formula  symmetry  case  functional  remark  result  measured
AuCu I  -  -  DFT (PBE)  doubtful  Fermi velocity averaged over the Fermi surface 10.09 10⁵ m/s  -
Al1 Ga1 N2  R-3m, rhombohedral  -  HSE06 hybrid DFT  -  calculated smallest direct gap 4.258 eV  -
CdPb3  Pm-3m  -  r2SCAN meta-GGA  -  average volume per atom 29.3 Å³ per atom  -
cubic boron arsenide  F-43m, cubic  -  GFN1-xTB (tight binding)  -  average volume per atom 13.1 Å³ per atom  volume 13.63 Å³/atom (diffraction)
gold(I) sulfide (Au2S)  Pn-3m, cubic  -1% (001) biaxial strain  r2SCAN meta-GGA  -  density 9.651 g/cc; average nearest-neighbor distance ⟨dNN⟩ 2.284 Å; shortest bond length from Au to its first coordination sphere 2.284 Å; longest center-to-vertex distance in the Au coordination polyhedron 2.284 Å; strain perpendicular to the (001) plane 1.847 %  unstrained Au2S (cubic, Pn-3m): density 11 g/cm³ (298 K)
BAlP2  R3m  -  DFT (PBEsol)  -  average volume per atom 15.8 Å³ per atom  -
CuPt-ordered InAlP2  R3m  -  DFT (PBEsol)  -  electron effective mass 0.32 mₑ  -
Heusler MgNi2In  Fm-3m, cubic  -  DFT (PBEsol)  -  bulk modulus K 122 GPa  -
titanium hydride (TiH2)  P4_2/mnm, tetragonal  -  TPSS  doubtful: it includes the strain energy of another functional's geometry  relative energy (fluorite-type polymorph taken as zero) 224.2 meV per atom  -
SrCdSi  P-6m2  -  r2SCAN meta-GGA  -  θD^el 282.9 K  -
hcp La  P63/mmc  -0.75% biaxial strain in the (10-10) plane  PET-MAD-S 1.6 (machine-learned potential)  -  strain-induced change in total energy 0.812 meV per atom; average of the two in-plane principal stresses (tension taken as positive) -0.443 GPa  -
Be2C  Fm-3m  -0.8% uniaxial strain along [111]  DFT (PBEsol)  -  longitudinal wave velocity of the polycrystalline aggregate 14.60 km s⁻¹; polycrystalline shear wave velocity 9.820 km s⁻¹; θD^el 1699 K  -
tetragonal calcium disilicide  -  -  vdW-DF-C09  -  DOS near EF (about ±0.2 eV) 0.264 states/eV per atom; energy difference ΔE with respect to the R-3m phase 3.77 meV per atom  -
Ca2 Mg1 Pd2  Immm, orthorhombic  constrained to the Ca2Pd2Ag lattice  DFT (PBEsol)  -  DOS near EF (about ±0.2 eV) 0.425 states/eV per atom  -
C1 Mo2 Si1  Pmm2, orthorhombic  -  DFT (PBEsol)  -  E_form -0.07 eV per atom  -
Mg1 O2 Zn1  P-4m2, tetragonal  +0.8% (100) biaxial strain  DFT (PBEsol)  -  electron effective mass 0.26 mₑ  -